How well do first-principles methods describe Cs2ThMo3O12 (Pnnm)?

### Volume
| source | value | notes |
|---|---|---|
| expt. | 19.08 Å³/atom | 293 K, diffraction |
| r2SCAN meta-GGA | 19.4 Å³/atom | calculated |

### Density
| source | value | notes |
|---|---|---|
| expt. | 4.727 g/cm³ | single crystal, X-ray density, X-ray structure determination |
| r2SCAN meta-GGA | 4.65 g/cm³ | calculated |